{"compound": "(111)-oriented γ′-AlNi3 surface", "system": "4.1 Å film", "method": "DFT (PBEsol)", "net moment [μB/atom]": 0.25}
{"compound": "HfO8TiV2", "space_group": "No. 47", "method": "DFT (PBE)", "net moment [μB/atom]": 0.17}
{"compound": "tetrataenite (FeNi)", "method": "r²SCAN+rVV10", "net moment [μB/atom]": 1.72, "experiment": "Fe0.5Ni0.5 (alloy, Fm-3m): saturation moment per atom 1.69 μB (experimental value quoted from Swartzendruber et al.)"}
{"compound": "Co3Cu", "space_group": "No. 12", "method": "DFT-LDA", "net moment [μB/atom]": 1.12}
{"compound": "CrP", "system": "slab model of the (001) surface, about 9 Å thick, with As for the outermost P", "method": "DFT (PBE)", "remark": "doubtful", "net moment [μB/atom]": 0.43}
{"compound": "RuCoNi", "space_group": "P21/m", "system": "(010) surface, 5.1 Å film", "method": "DFT (PBEsol)", "net moment [μB/atom]": 0.69}
{"compound": "(110)-oriented Heusler Fe2SnTi surface", "system": "6.3 Å film", "method": "DFT (PBEsol)", "net moment [μB/atom]": 0.50}
{"compound": "(110)-oriented Au4Mn surface", "space_group": "No. 87", "system": "4.6 Å film", "method": "DFT (PBEsol)", "net moment [μB/atom]": 0.84}